First-principles data

tetragonal NaGa4 (I4/mmm)
functional: MACE-MPA-0 (machine-learned potential)
average volume per atom: 21.0 Å³/atom
expt.: volume = 19.96 Å³/atom (diffraction)

rhombohedral KInS2 (R-3m)
functional: SCAN
theoretical bandgap energy: 2.43 eV

rhombohedral Tl2Ga2Se3Te (R3m), (0001) in-plane biaxial strain of +2.4%
functional: rVV10
average volume per atom: 31.2 Å³/atom

rhombohedral In4NAs3 (R3m), (0001) in-plane biaxial strain of -0.8%
functional: optB88-vdW
average volume per atom: 26.2 Å³/atom

orthorhombic Rb5LiO6 (Imm2)
functional: DFT (PBEsol)
mean clamped-ion dielectric constant: 2.684
direction-averaged n(0): 1.638

monoclinic SnTaSbO6 (C2)
functional: r2SCAN meta-GGA
E_form: -2.11 eV atom⁻¹

tetragonal Mg3BN3 (P4/mmm)
functional: MN15-L
electron band mass: 0.28 m_0

tetragonal TiZrSn2Bi2 (P4mm)
functional: HSE06 hybrid DFT
remark: without LO-TO splitting
highest phonon wavenumber at q = 0 (without LO–TO splitting): 222 cm⁻¹

ScBiSbInO6 (R3), at 8 GPa
functional: r2SCAN meta-GGA
static dielectric constant ε_0: 28.3

tetragonal Si2CGe (P-4m2), uniaxial strain ∥ [100]: -1%
functional: DFT (PBEsol)
average volume per atom: 14.9 Å³/atom

tetragonal MgZrZn6 (P4/mmm)
functional: r2SCAN meta-GGA
theoretical bandgap energy: 0.00 eV

TiNi2Cu (P4/mmm)
functional: r2SCAN meta-GGA
density of states N(E) averaged over approximately E_F ± 0.2 eV: 0.353 states/eV per atom
avg. Fermi velocity v_F: 4.670 10⁵ m/s
direction-averaged ω_p: 4.243 eV
ab-plane unscreened plasma frequency: 4.782 eV
ħω_p,c: 2.876 eV
ρ_0λ averaged over transport directions: 13.74 10⁻¹⁶ Ω m²

trigonal Be2PbS3 (P-3m1)
functional: WC
average volume per atom: 16.0 Å³/atom

tetragonal AgGa2Ge (P4/mmm), keeping the MgGa2Ge lattice
functional: DFT-LDA
remark: doubtful
avg. Fermi velocity v_F: 11.05 10⁵ m/s

rhombohedral CdGaAsS (R3m), (0001) in-plane biaxial strain of -1%
functional: DFT (PBEsol)
strain energy per atom: 2.478 meV per atom
mean in-plane normal stress in the tension-positive convention: -1.310 GPa

RbMgTlF4 (I4mm), on the lattice of KMgTlF4
functional: r2SCAN meta-GGA
static dielectric constant ε_0: 11.4

NiSbTe (P3m1)
functional: optB88-vdW
average volume per atom: 23.7 Å³/atom

tetragonal Sc2RuPt (P4/mmm), (100) in-plane biaxial strain of +1%
functional: HSE06 hybrid DFT
remark: without LO-TO splitting
highest phonon wavenumber at q = 0 (without LO–TO splitting): 341 cm⁻¹

orthorhombic SnSi3 (Pmn2_1)
functional: GFN1-xTB (tight binding)
average volume per atom: 24.1 Å³/atom

LaScO3 (P-6m2)
functional: DFT (PBEsol)
lowest zone-centre optic mode frequency (negative when imaginary): 108.6 cm⁻¹
mean clamped-ion dielectric constant: 4.005
orientation-averaged phonon thermal conductivity at 300 K: 9.977 W/m·K
lattice thermal conductivity perpendicular to the c axis at 300 K: 8.961 W/m·K
c-axis lattice thermal conductivity at 300 K: 12.01 W/m·K
mean phonon thermal conductivity κ_ph at 300 K, excluding phonon-isotope scattering: 9.980 W/m·K

orthorhombic HgMn3STe3 (Amm2), keeping the HgZn3STe3 lattice
functional: AM05
density of states N(E) averaged over approximately E_F ± 0.2 eV: 0.537 states/eV per atom
spin polarisation in the vicinity of the Fermi level: -51.62 %
largest local spin magnetic moment μ_spin: 4.180 Bohr magnetons

Na2CuSnCl6 (R3)
functional: r2SCAN meta-GGA
remark: without LO-TO splitting
highest phonon wavenumber at q = 0 (without LO–TO splitting): 228 cm⁻¹

cubic Mg6SnPbNF (F-43m)
functional: SevenNet-0 (machine-learned potential)
remark: without LO-TO splitting
highest phonon wavenumber at q = 0 (without LO–TO splitting): 370 cm⁻¹

tetragonal Nb2GaSb3 (P-4m2)
functional: HSE06 hybrid DFT
remark: without LO-TO splitting
highest phonon wavenumber at q = 0 (without LO–TO splitting): 255 cm⁻¹

CrB (Pnma)
functional: HSE06 hybrid DFT
theoretical bandgap energy: 0.00 eV
expt.: CrB (orthorhombic, Bf type, Cmcm): band gap = 0 eV (metallic, no gap)

Ta2GaC MAX phase, uniaxial strain ∥ [1-100]: +2.4%
functional: HSE06 hybrid DFT
theoretical bandgap energy: 0.00 eV

orthorhombic Al6P5As (C222), pressurized to 1 GPa
functional: r2SCAN meta-GGA
remark: without LO-TO splitting
highest phonon wavenumber at q = 0 (without LO–TO splitting): 459 cm⁻¹

orthorhombic SrP (Immm)
functional: DFT (PBEsol)
lowest zone-centre optic mode frequency (negative when imaginary): 116.3 cm⁻¹

Mg4Se3Te (Cm)
functional: r2SCAN meta-GGA
theoretical min. direct gap: 2.673 eV

MgScCu (Cmcm)
functional: MACE-MPA-0 (machine-learned potential)
remark: without LO-TO splitting
highest phonon wavenumber at q = 0 (without LO–TO splitting): 288 cm⁻¹

tetragonal ScHfZnCd (P4mm)
functional: PET-OMat-S (machine-learned potential)
average volume per atom: 20.0 Å³/atom

triclinic ZnSiO3 (P-1)
functional: r2SCAN meta-GGA
static dielectric constant ε_0: 6.5